First-principles data

- Ni₂PdPt in C2/m: EAM (force field) volume per atom 13 Å³ per atom
- YLuSi2O7 in C2: DFT (PBEsol) volume per atom 13 Å³ per atom
- WTa in Cmmm: PW91 volume per atom 17 Å³ per atom
- VNiPb₂O₆ in C2/m: PBE+U volume per atom 12 Å³ per atom
- AuPd in R-3m, +3.6% equibiaxial strain in (10-10): DFT (PBE) volume per atom 17 Å³ per atom
- gray tin (tin): rSCAN volume per atom 35 Å³ per atom [measured: volume = 34.19 Å³/atom (diffraction)]
- MoAs in P63/mmc: DFT (PBEsol) volume per atom 16 Å³ per atom
- GaSc₃N₄ in P4/mmm: DFT (PBE) volume per atom 11 Å³ per atom
- Hg₂Cd₄SeS₅ in P3m1, +4.5% equibiaxial strain in (11-20): Stillinger-Weber (force field) volume per atom 27 Å³ per atom
- 2H-tungsten diselenide, at 2 GPa: PET-MAD-S 1.6+D3(BJ) (machine-learned potential) volume per atom 20 Å³ per atom [measured: WSe2 (P63/mmc) at ambient pressure: volume = 20.15 Å³/atom (diffraction)]
- Nb₃Sn₃C₄Ge₂ in P3m1: rev-vdW-DF2 volume per atom 19 Å³ per atom
- Nb₂HfPb₃O₉ in Cmmm, +0.5% equibiaxial strain in (001): PET-OMat-S (machine-learned potential) volume per atom 14 Å³ per atom
- HfTiO₄ (hafnium titanate) in P2₁, +1% uniaxial strain parallel to [001]: DFT (r2SCAN) volume per atom 11 Å³ per atom
- NbO (niobium monoxide) in Pm-3m: DFT (PBE) volume per atom 13 Å³ per atom [measured: volume = 12.44 Å³/atom (diffraction)]
- NbPbO₃ in Pm-3m: DFT (r2SCAN) volume per atom 13 Å³ per atom
- K₃Mo₂Cl₉ (potassium nonachlorodimolybdate(III)) in P6₃/mmc, +2.4% equibiaxial strain in (0001): DFT (PBE) volume per atom 29 Å³ per atom [measured: unstrained K3Mo2Cl9 (P63/m): volume = 25.91 Å³/atom (diffraction)]
- Zr₂SnBaO₆ in P4/mmm: DFT (PBE) volume per atom 15 Å³ per atom
- GaP (gallium phosphide): PET-OMat-S (machine-learned potential) volume per atom 21 Å³ per atom [measured: volume = 20.24 Å³/atom (diffraction)]
- ErMn9Cd2 in P4/mbm: DFT (PBE) volume per atom 15 Å³ per atom
- Mo₂VCsO₈ in P-3m1: PET-OMat-S (machine-learned potential) volume per atom 20 Å³ per atom [measured: volume = 18.45 Å³/atom (diffraction)]
- CdSiSe₂ in P-6m2, -1% uniaxial strain parallel to [0001]: rev-vdW-DF2 volume per atom 26 Å³ per atom
- Sc3FeC4 in Immm: DFT (PBEsol) volume per atom 11 Å³ per atom [measured: volume = 11.16 Å³/atom (293 K, diffraction)]
- SiSn in P63mc: GFN1-xTB (tight binding) volume per atom 28 Å³ per atom
- CuInAsCl in I212121: PET-OMat-S (machine-learned potential) volume per atom 26 Å³ per atom